Simulation summary

HSE06 hybrid DFT predicts that W2SeS2Te in Cm (-1% uniaxial strain along [001]) has a calculated Eg (direct) of 1.097 eV.
mTASK predicts that half-Heusler PdScSb in F-43m, cubic (+0.5% biaxial strain in the (001) plane) has a calculated Eg (direct) of 1.353 eV.
evGW0@r²SCAN predicts that ScBa2AsO6 in Fm-3m, cubic has a calculated Eg (direct) of 5.580 eV.
B1WC predicts that hafnium(IV) oxide in P42/nmc, tetragonal (-3% biaxial strain in the (110) plane) has a calculated Eg (direct) of 5.925 eV. In experiments on unstrained HfO2 (phase not stated), the smallest direct gap is 5.9 eV.
HSE06 hybrid DFT gives ordered In0.25Ga0.25Al0.5N in C2/m, monoclinic a calculated Eg (direct) of 3.472 eV.
HSE06+D3(BJ) predicts that zirconium(IV) selenide in R-3m, rhombohedral has a calculated Eg (direct) of 1.651 eV. In the lab, ZrSe2 (P-3m1) shows a smallest direct gap of 1.61 eV.
mBJ gives ordered Si0.5Ge0.5 in Pmma, orthorhombic (+4.5% biaxial strain in the (010) plane) a calculated Eg (direct) of 0.807 eV.
evGW0@r²SCAN predicts that Ga2Cu3ScO6 in P-3m1, trigonal has a calculated Eg (direct) of 3.439 eV.